[rigid-ion Morse (force field)] SnGeSi2O8 (Pm), at 7.5 GPa: volume = 9.2 Å³ per atom
[GGA-PBE] TiTaO4 (Cmmm): net magnetic moment = 0.12 μB per atom
[GFN1-xTB (tight binding)] beta-Si3N4, under biaxial strain of -1% in the (10-10) plane: volume = 11.2 Å³ per atom [experiment: unstrained Si3N4 (P63/m): volume = 10.39 Å³/atom (150 K, diffraction)]
[r2SCAN meta-GGA] 4H-SiC, under biaxial strain of -2.4% in the (0001) plane: mean electron effective mass = 0.34 electron masses [experiment: unstrained SiC (4H, P63mc): electron mass = 0.36 m_e (300 K)]
[r2SCAN meta-GGA] spinel Sn3N4 (Fd-3m, #227): volume = 13.2 Å³ per atom
[GGA-PBE] ordered WSe1.5S0.5, isolated sheet, biaxial in-plane strain ε = +1.2%: hole mass (harmonic mean over directions) = 0.429 m_e, energy relative to the unstrained cell = 3.944 meV/atom, mean in-plane stress, positive in tension = 1.712 N/m
[GGA-PBE] ordered GaP0.5Sb0.5 (P3m1, #156), cell parameters taken from Al2PSb (remark: without LO-TO splitting): highest zone-center phonon frequency = 326 cm⁻¹
[GGA-PBEsol] HfZr (P-6m2), +1% biaxial strain in the (0001) plane: density of states within about 0.2 eV of the Fermi level = 0.896 states/eV per atom, mean Fermi velocity = 3.085 10⁵ m/s, energy relative to the unstrained cell = 2.441 meV/atom, mean in-plane stress, positive in tension = 1.752 GPa
[r2SCAN meta-GGA] Cs2Fe2O3 (I2_13, #199): net magnetic moment = 0.00 μB per atom
[SevenNet-l3i5 (machine-learned potential)] wurtzite InP (P6_3mc, #186): bulk modulus = 60 GPa [experiment: InP (F-43m): bulk modulus = 72.7 GPa]
[B3LYP] cubic perovskite KSnI3: theoretical smallest direct gap = 1.462 eV
[r2SCAN meta-GGA] ordered Zr0.25Ti0.75Si (Cmc2_1, #36), under biaxial strain of +1.5% in the (100) plane: volume = 15.8 Å³ per atom
[GGA-PBEsol] YSc2In2N5 (R3m): formation energy = -1.13 eV per atom
[GGA-PBE] Ga7PAs6 (R3m, #160): volume = 23.3 Å³ per atom
[BLYP] LiTaO3 (P4/mbm, #127): hole mass (harmonic mean over directions) = 1.749 m_e
[GGA-PBEsol] Al3PAs2 (I-4m2, #119): lowest optical phonon at the zone centre (negative if imaginary) = 88.37 cm⁻¹
[PBE+U] MnFe2V2O8 (Cmce, #64): theoretical gap between filled and empty bands at the mesh's k-points, which can be wider than the band gap (0 if under 0.1 eV) = 2.18 eV
[GGA-PBEsol] PtS2, isolated sheet: theoretical band gap = 1.76 eV
[GGA-PBEsol] GeInSbTe4, isolated sheet, cell parameters taken from GeBiSbTe4: mean electron effective mass = 0.24 electron masses
[EAM (force field)] TiMo2 (Fmmm, #69), +1.5% biaxial strain in (010), no Poisson relaxation: energy relative to the unstrained cell = 10.10 meV/atom, mean in-plane stress, positive in tension = 6.416 GPa
[GGA-PBEsol] cinnabar (HgS) (P3_221, #154): bulk modulus = 23 GPa [experiment: bulk modulus = 19.4 GPa (cinnabar, powder, compressibility data)]
[MACE-MPA-0 (machine-learned potential)] Li4In2GaSb (R-3m, #166): volume = 19.3 Å³ per atom
[GGA-PBE] Hf2ZrTiO8 (Pmm2, #25) (remark: doubtful: it includes the strain energy of another functional's geometry): formation energy = -3.34 eV per atom
[GW (G0W0 from PBE)] ordered AlSe0.5S0.5 (R3m, #160): theoretical band gap = 2.19 eV